Simulation summary

Formula	Symmetry	Theory	Result	lab value
monoclinic Ca1 Na1 O6 Os1 Ti1	P2₁, No. 4	r²SCAN+U	formation energy -2.50 eV per atom	-
tetragonal calcium lanthanum nickel oxide (CaLaNiO₄)	I4mm, No. 107	r²SCAN+rVV10	mass per unit volume 5.88 g/cm3; E_compound − E_competing phases 42 meV atom⁻¹; cohesive energy 5.97 eV per atom; density of states at the Fermi level 0.12 per eV per atom	-
trigonal magnesium beryllium arsenide (MgBe₂As₂)	P3̄m1, No. 164	DFT (r2SCAN)	shear modulus 52.5 GPa; modulus of elasticity 130 GPa	-
Na2Ti3Cl8	R-3m	r²SCAN+U	average volume per atom 24.5 A^3/atom	volume 24.20 Å³/atom (diffraction)
orthorhombic AgFeO₂ (silver ferrite)	Pna2₁, No. 33	DFT-PBE	average volume per atom 14.1 A^3/atom	AgFeO2 (R-3m): volume 12.39 Å³/atom (diffraction)
monoclinic barium copper zirconium selenide (BaCu₂ZrSe₄)	P2/c, No. 13	DFT (r2SCAN)	mass per unit volume 4.95 g/cm3; E_compound − E_competing phases 59 meV atom⁻¹; cohesive energy 4.43 eV per atom	-
Ca2Y2S5	Cmcm	r²SCAN+rVV10	average volume per atom 23.6 A^3/atom	-
orthorhombic lithium iron bromide (Li₂FeBr₄)	Cmmm, No. 65	r²SCAN+U	mass per unit volume 3.94 g/cm3; E_compound − E_competing phases 2 meV atom⁻¹	-